At the M06-HF level, tetragonal indium gallium aluminum phosphide InGa$_{2}$Al$_{2}$P$_{5}$ (I$\bar{4}$m2) shows a calculated band gap of 5.86 eV.

According to SevenNet-l3i5+D3(BJ) (machine-learned potential), C13H10N4O5 (C2) has a formation energy of -0.20 eV/atom.

According to DFT (r2SCAN), tetragonal Fe$_{2}$CrCSn (P4/mmm) has an elastic constant C13 of 45.15 GPa, an elastic constant C33 of 252.3 GPa, an elastic constant C44 of 19.00 GPa, a largest spin moment on one atom of 2.181 μB and a Poisson's ratio (Hill average) of 0.324.

According to DFT (r2SCAN), orthorhombic HgLi$_{2}$GeS$_{2}$Se$_{2}$ (Fmm2) has an elastic Debye temperature of 226.6 K.

At the DFT (r2SCAN) level, trigonal hafnium zirconium nitride Hf$_{2}$Zr$_{3}$N$_{4}$ (P$\bar{3}$m1) (-1.5% biaxial strain in the (0001) plane) shows a strain normal to the (0001) plane of 1.080 %.

According to DFT (PBEsol), NpOSe (P4/nmm) (+0.8% uniaxial strain along [100]) has a lattice constant c of 6.850 Å, a density of 11.00 g/cm³, a mean distance to the nearest neighbour of 2.519 Å, a shortest distance from Se to its first shell of neighbours of 3.001 Å, a longest distance from Se to its first shell of neighbours of 3.224 Å and a mean transverse strain of -0.243 %. As measured, unstrained NpOSe (P4/nmm) has a = 3.873, c = 6.924 Å (100 K, diffraction).

At the PET-MAD-S 1.6 (machine-learned potential) level, rhombohedral CdSiBr$_{6}$ (R$\bar{3}$) shows a volume of 27.1 Å³/atom.

According to vdW-DF2, orthorhombic BiSbTe (Pnma) has a calculated smallest direct gap of 0.445 eV.

According to SevenNet-0 (machine-learned potential), orthorhombic silver copper sulfide (Cmcm) (-3% biaxial strain in the (001) plane, other dimensions held) (remark: without LO-TO splitting) has a highest zone-center phonon frequency of 315 cm-1.

According to DFT (PBEsol), rhombohedral potassium sodium strontium chloride KNaSr$_{2}$Cl$_{6}$ (R3) (-1.6% biaxial strain in the (10-10) plane) has a calculated band gap of 5.26 eV.

According to DFT (PBEsol), rhombohedral sodium osmium bromide NaOsBr$_{6}$ (R$\bar{3}$m) (at 1 GPa) has a density of states within about 0.2 eV of the Fermi level of 0.641 states/eV per atom, a spin polarisation near the Fermi level of 13.84 % and a largest spin moment on one atom of 1.635 μB.

At the DFT (r2SCAN) level, orthorhombic tin silicide SnSi$_{4}$ (Imm2) shows a volume of 22.7 Å³/atom.

According to DFT (LDA), tetragonal Nb$_{5}$Mn$_{4}$Rh intermetallic (P4/mmm) has a density of states within about 0.2 eV of the Fermi level of 0.717 states/eV per atom.

At the optB88-vdW level, Mg3BN3 (P63/mmc) shows a volume of 12.8 Å³/atom. Experimentally, Mg3BN3 (P63/mmc) has a volume of 12.46 Å³/atom (diffraction).

According to hybrid DFT (HSE06), cubic beryllium mercury sulfide Be$_{3}$HgS$_{4}$ (P$\bar{4}$3m) has a density of 4.373 g/cm³, a mean distance to the nearest neighbour of 2.194 Å, a lattice constant a of 5.132 Å and a mean distance from the S site to its 4 nearest neighbours of 2.230 Å.

At the hybrid DFT (HSE06) level, Ti2CoNiSi2 (R3m) (+3% biaxial strain in the (0001) plane) (remark: doubtful: the average over energy may be far from the value at the Fermi level itself, and can even change the other way) shows a density of states within about 0.2 eV of the Fermi level of 0.559 states/eV per atom.

According to DFT (r2SCAN), cubic SrSiCl$_{6}$ (Fm$\bar{3}$m) (on the lattice of BaSiCl6) (remark: doubtful) has a hole mass (harmonic mean over directions) of 2.671 m_e.

According to CHGNet 0.3.0 (machine-learned potential), monoclinic La$_{4}$As$_{2}$SSe$_{2}$ (C2/m) (+1% uniaxial strain along [010]) has a volume of 29.9 Å³/atom.

At the DFT (PBEsol) level, tetragonal tin titanium oxide Sn$_{2}$TiO$_{4}$ (P4$_{2}$/mbc) (+3% uniaxial strain along [110]) shows a hole mass (harmonic mean over directions) of 0.802 m_e, an energy relative to the unstrained cell of 4.214 meV/atom and a uniaxial stress, positive in tension of 3.147 GPa.

According to rev-vdW-DF2, Ni5AlSe2 (I4/mmm) has a lowest optical phonon at the zone centre (negative if imaginary) of 83.49 cm⁻¹, a reflectance at 589 nm of 62.41 %, a refractive index at 589 nm of 2.440, an extinction coefficient at 589 nm of 3.759, a refractive index at 193 nm of 1.634 and an extinction coefficient at 193 nm of 1.618.

At the r2SCAN+D3(BJ) level, monoclinic C$_{6}$H$_{4}$ClNO (P2$_{1}$) (+1% biaxial strain in the (100) plane) (remark: doubtful) shows a mean electron effective mass of 4.29 m_e.

According to HSE06+D3(BJ), Bi2SbGaS6 (R3m) (at 1.5 GPa) has a calculated smallest direct gap of 0.908 eV and a hole mass (harmonic mean over directions) of 0.363 m_e.

According to DFT (r2SCAN), Ca2AgCuAs2 (P-6m2) (remark: doubtful: the gap is so narrow that the bands may be inverted) has a hole mass (harmonic mean over directions) of 0.069 m_e.

At the DFT (PBEsol) level, wolframite-type magnesium molybdate (P2/c) shows a volume of 10.8 Å³/atom. Measurements on MgMoO4 (C2/m) find a volume of 13.23 Å³/atom (293 K, diffraction).